DFT results

Formula	Symmetry	Case	Method	Remark	Result	experimental value
Tb2Sc2SnSiO	C2/m	-	r²SCAN	4f moments left out; the magnetic order is undecided	total magnetic moment per atom 0.22 μ_B/atom	-
NaGaO2	Pnma	-	G0W0 from r2SCAN, before the exciton	-	one-shot GW bandgap before subtracting the exciton binding energy 5.33 eV	-
Mg2HfTiN4	C2/c	-	r2SCAN+rVV10	-	total magnetic moment per atom 0.00 μ_B/atom	-
nitratine (NaNO3)	-	(10-11) surface	r2SCAN+rVV10	-	surface formation energy 0.40 J m-2	-
MgV2O6	C2/c	-	r2SCAN+U	-	mean atomic volume 13.5 Å³/atom	MgV2O6 (C2/m): volume = 11.28 Å³/atom (diffraction)
AlSI	Pca2_1	-	HSE06+D3	-	E_form -1.00 eV atom⁻¹	-
Y16MnGa15O48	Pm	-	r2SCANh	-	density 5.59 g/cm3; energy relative to the most stable decomposition products 40 meV atom⁻¹	-
PtSO4	P4_2/m	-	r²SCAN	-	total magnetic moment per atom 0.00 μ_B/atom	-
YCu2ScTe2Se2	R3m	-	HSE	-	E_form -1.23 eV atom⁻¹	-
Ni(HNO3)(NO3)2	Pc	-	r2SCAN+U+rVV10	-	incompressibility 23 GPa	-
Rb7LiPb8O12	P1	neutral lead vacancy, Pb-rich regime	r²SCAN	-	E_f 3.15 eV	-
MgNi3B2 (10-10)	P6_222	-	RPBE	-	DFT-RPBE adsorption energy E_ads of C 1.81 eV	-
CuCr2O6(OH)2	P2_1/c	-	r2SCAN+U+rVV10	-	density 3.22 g/cm3; energy relative to the most stable decomposition products 64 meV atom⁻¹	-
Ir3Pb7	Im-3m	spin polarization neglected	r²SCAN	-	density 14.07 g/cm3; atomization energy per atom 4.03 eV atom⁻¹; Fermi-level density of states 0.474 per eV per atom	-
Li7Ho2Ir4B6	P4/mbm	-	GGA-PBEsol	-	mean atomic volume 12.0 Å³/atom	-
Mg2BN2F	P-6m2	face: (0 0 1)	r2SCAN+rVV10	-	contribution of {0001} to the surface area of the equilibrium crystal shape (ECS) 36 %	-
ZrTc	Pm-3m	(210) surface	r²SCAN	-	vacuum work function 3.74 eV	-
Ca3Gd10Zr3S24	P2/m	-	HSE	-	calculated minimum direct energy gap 0.94 eV	-
Ba26TmO26N	Fm-3m	temperature: 300	Boltzmann equation in PET-OMat, on a structure that the potential relaxed and DFT didn't	-	average phonon linewidth-to-frequency ratio at room temperature from the Boltzmann transport equation with a machine-learned interatomic potential 12.93 %	-
YPt2B	P6222	-	r²SCAN	-	rigidity modulus 55 GPa; Young's modulus 149 GPa	-
BiPt2P7F24	R3m	-	HSE06+D3	-	calculated bandgap 4.11 eV	-
Zr4NiGe (110)	I422	spin polarization neglected	GGA-PBEsol	-	surface formation energy 2.03 J m-2	-
MgZn3O4	P6_3mc	-	r²SCAN	-	density 5.00 g/cm3; energy relative to the most stable decomposition products 24 meV atom⁻¹; atomization energy per atom 4.13 eV atom⁻¹	-
CdCl2	P-3m1	-	r2SCAN+rVV10	-	rigidity modulus 11 GPa; Young's modulus 29 GPa	-
Na2Ru2O7	Ima2	-	r²SCAN	-	rigidity modulus 70 GPa; Young's modulus 178 GPa	-
Rb2Cd2BrCl5	Pmc2_1	-	r2SCAN+rVV10	-	density 3.89 g/cm3; energy relative to the most stable decomposition products 17 meV atom⁻¹; atomization energy per atom 2.97 eV atom⁻¹	-
Pt3Rh4Se13	P3	-	r2SCAN+rVV10	-	E_form -0.41 eV atom⁻¹	-
La3BiS3	P2_13	-	G0W0 with spin-orbit coupling	-	calculated bandgap 1.38 eV	-
Cu2HgSiSe4	Pmn2_1	-	r²SCAN	-	total magnetic moment per atom 0.00 μ_B/atom	-
Li6Pb2O7	P-1	-	r²SCAN	-	mean atomic volume 11.4 Å³/atom	-
orthorhombic NiGe	Pnma	gold dissolved at low concentration	r²SCAN	-	ΔH_sol(Au on Ge site) 0.83 eV; enthalpy of solution of Au substituting for Ge at the solubility limit 0.83 eV; relaxation volume of Au on the Ge site 3.5 Å³; solute–vacancy binding energy of Au substituting for Ge 0.39 eV	-
Ba3Lu4O9	R32	-	r²SCAN	-	incompressibility 118 GPa	-